Task: estimate the DFT-HSE06 result for KGd2CuSe4 (space group Cmcm).
Answer: theoretical least direct gap 1.86 eV

Task: estimate the DFT-HSE06 result for NaTaOCl4 (space group C2).
Answer: theoretical least direct gap 4.10 eV, theoretical band gap with spin-orbit coupling 3.99 eV and theoretical least direct gap with spin-orbit coupling 4.03 eV

Q: What does DFT-HSE06 give for GeSe (space group Cmcm)?
A: The theoretical least direct gap is 1.13 eV and the theoretical band gap with spin-orbit coupling is 0.78 eV.
Experimentally, GeSe (Pnma) has a smallest direct gap of 1.15 eV (single crystal, room-temperature absorption) and a band gap of 1.08 eV (indirect).

Task: estimate the DFT-HSE06 result for orthorhombic PrCrO3 (remark: 4f levels left out).
Answer: theoretical least direct gap 4.44 eV
Measurements on it find a band gap of 3.2 eV (powder, diffuse reflectance).

Task: estimate the DFT-HSE06 result for C15H9NO6 (space group P-1).
Answer: theoretical least direct gap 2.57 eV and theoretical band gap with spin-orbit coupling 2.57 eV

Task: estimate the DFT-HSE06 result for Ra3Bi2MgO9 (space group P-3m1).
Answer: theoretical least direct gap 0.47 eV, theoretical band gap with spin-orbit coupling 0.37 eV and theoretical least direct gap with spin-orbit coupling 0.37 eV

Q: What does DFT-r2SCAN give for PbBiVO5 (space group C2/m)?
A: The theoretical least direct gap is 3.06 eV and the theoretical band gap with spin-orbit coupling is 2.66 eV.

Q: What does DFT-HSE06 give for KAs (space group P2_12_12_1)?
A: The theoretical least direct gap is 1.37 eV and the theoretical band gap with spin-orbit coupling is 1.36 eV.

Task: estimate the DFT-HSE06 result for LaBiSe3 (space group Cmcm).
Answer: theoretical least direct gap 1.39 eV, theoretical band gap with spin-orbit coupling 0.43 eV and theoretical least direct gap with spin-orbit coupling 0.43 eV

Task: estimate the DFT-HSE06 result for CaIn2O4 (space group Pnma).
Answer: theoretical least direct gap 3.53 eV and theoretical band gap with spin-orbit coupling 3.53 eV
Experimentally, it has a band gap of 3.88 eV (orthorhombic, powder, diffuse reflectance).

Task: estimate the DFT-HSE06 result for La3YS6 (space group R-3).
Answer: theoretical least direct gap 3.72 eV and theoretical band gap with spin-orbit coupling 3.69 eV

Q: What does DFT-HSE06 give for Rb2SnSb2Se6 (space group P-3)?
A: The theoretical least direct gap is 1.67 eV, the theoretical band gap with spin-orbit coupling is 1.31 eV and the theoretical least direct gap with spin-orbit coupling is 1.65 eV.